Simulation summary

Within WC, a neutral missing rhodium atom (VRh) in Rh₃Al intermetallic (P6₃/mmc, #194) (24-atom supercell, Rh-rich conditions) (remark: doubtful: it includes the strain energy of another functional's geometry) is found to have a formation energy of 1.9 eV.
Within PBEsol, the (112̄0) surface plane of indium aluminum nitride InAlN₂ (P3m1, #156) (8.3-Å-thick slab) is found to have an ionization potential of 5.4 eV.
LiSbTe₂ (P3̄m1, #164) was studied in HSE06, where its calculated smallest direct gap equals 1.112 eV.
The (100) surface plane of Cd₅S₂Se₂Te (I4̄m2, #119) (4.3-Å-thick slab) was studied in HSEsol, where its calculated band gap equals 2.4 eV.
Within PBEsol, In₂AlGaSn₈P₄ (P6̄m2, #187) (remark: doubtful: the cell and its end members may not have kept one structure) is found to have an energy of mixing from InAlSn4P2 and InGaSn4P2 in the P-6m2 structure of 0.260 meV/atom.
A neutral missing aluminum atom (VAl) (site 1 of 4) in indium gallium aluminum nitride InGaAl₄N₆ (Cm, #8) (relative to the pure elements, supercell of 24 atoms) was studied in r2SCAN, where its formation energy equals 9.6 eV.
Within PBE+D3(BJ), In3Sr (P63/mmc) (remark: doubtful: it includes the strain energy of another functional's geometry) is found to have a formation energy of -0.4 eV/atom.
The (110) surface of InSn (P4/mmm) (9.4 Å film) was studied in PBEsol, where its work function equals 4.1 eV.
Within PBE+D2, the (001) surface of rock-salt ScN (Fm-3m) (9.0 Å film) is found to have an ionization potential of 3.5 eV.
The (112̄0) surface plane of indium gallium aluminum nitride In₂GaAlN₄ (R3m, #160) (6.7-Å-thick slab) was studied in PBEsol, where its ionization potential equals 5.4 eV.
The (100) surface of TaNbN2 (Imm2) (4.4 Å film) was studied in WC, where its calculated band gap equals 0.0 eV.
Within PBE, the (010) surface plane of calcium tin oxide Ca₂SnO₄ (Pbam, #55) (4.8-Å-thick slab) is found to have an electron affinity of 2.2 eV.
Within rev-vdW-DF2, a 2D sheet of rhombohedral BN (2 monolayers) is found to have a cleavage energy of 0.4 J/m2.
Within PET-OMat-S (machine-learned potential), the (100) surface of Ga2AlAsSb2 (Imm2) (4.3 Å film) is found to have a surface energy of 0.4 J/m2.
When Te (P3121) is measured, a = 4.45, c = 5.93 Å (298 K). Within PBE+D3(BJ), trigonal Te (remark: doubtful) is found to have a lattice constant a of 4.326 Å.
Within r2SCAN, an indium-for-tin substitution (InSn) (site 2 of 3) in tin tungsten oxide SnWO₅ (Cm, #8) (1/6 substitution) is found to have a lattice constant a of 12.48 Å, a lattice constant b of 7.157 Å, a lattice constant c of 7.220 Å, a mean distance from the doped site to its 5 nearest neighbours of 2.161 Å and a change in volume per atom of 0.266 %.
Within PBEsol, the (100) surface plane of PdPtGeSi (Pmn2₁, #31) (5.4-Å-thick slab) is found to have a mean distance to the nearest neighbour of 2.403 Å, a distance between the film's outermost nuclei of 3.563 Å and a shortest distance between two atoms of 2.357 Å.
The (100) surface plane of CoPdGeSi (P2₁, #4) (4.7-Å-thick slab) was studied in PBE, where its work function equals 4.6 eV.
A neutral hydrogen interstitial (Hᵢ) in ZnGeN₂ (P3m1, #156) (cell size N_atoms = 36) was studied in PBEsol, where its calculated gap between filled and empty levels equals 0.000 eV.
Within r2SCAN, the (110) surface plane of Heusler Co₂MnSi (5.9-Å-thick slab) is found to have a magnetic moment of 1.4 μB/atom.
Within PET-MAD-S 1.6+D3(BJ) (machine-learned potential), CsKGeF₆ (P3m1, #156) is found to have an elastic Debye temperature of 230.2 K.
Within PBE, Al6P3As2Sb (C2) is found to have a hole mass (harmonic mean over directions) of 0.285 m_e.
The (100) surface of CeAsS (P4/nmm) (5.9 Å film) was studied in r2SCAN (remark: doubtful: it includes the strain energy of another functional's geometry), where its surface energy equals 1.1 J/m2.
Experimentally, MgI2 (P-3m1) has a volume of 34.18 Å³/atom (150 K, diffraction). CdI2-type MgI₂ was studied in LDA, where its volume equals 32 Å³/atom.
Within vdW-DF-cx, a sheet of Pt4SSe7 (Pm) (1 layer) (remark: doubtful) is found to have an ionization potential of 5.8 eV.
Within LDA, neutral molybdenum on the sulfur site (MoS) (site 3 of 3) in WMoS₃Te (P3m1, #156) (cell size N_atoms = 24) is found to have a net spin moment of the cell of 2 μB and a largest spin moment on one atom of 1.294 μB.
Within revTPSS, the (112̄0) surface plane of indium gallium aluminum arsenide InGaAlAs₃ (P3m1, #156) (4.1-Å-thick slab) is found to have an electron affinity of 3.6 eV.
An iodine-for-selenium substitution (ISe) in a sheet of SnSeTe (with 14.3% iodine) was studied in PBEsol, where its height between the outermost atoms equals 3.795 Å, its mean distance from the doped site to its 3 nearest neighbours equals 3.156 Å and its change in area per atom equals 3.325 %.
A neutral missing silver atom (VAg) in silver oxide Ag₂O₃ (Fdd2, #43) (cell size N_atoms = 30) was studied in PBE, where its mean outward shift of the defect site's first shell of neighbours equals -0.030 Å and its largest shift of a host atom equals 0.341 Å.
The (010) surface of Y2Sc2AlPN4 (Imm2) (4.5 Å film) was studied in SCAN (remark: doubtful: it includes the strain energy of another functional's geometry), where its surface energy equals 1.1 J/m2.
Within LDA, a sheet of HfSeTe (P3m1) (1 layer) is found to have a work function of 5.0 eV.
Within PBEsol, neutral titanium on the palladium site (TiPd) in L12 TiPd₃ (32-atom supercell, Ti-rich conditions) is found to have a formation energy of 0.0 eV.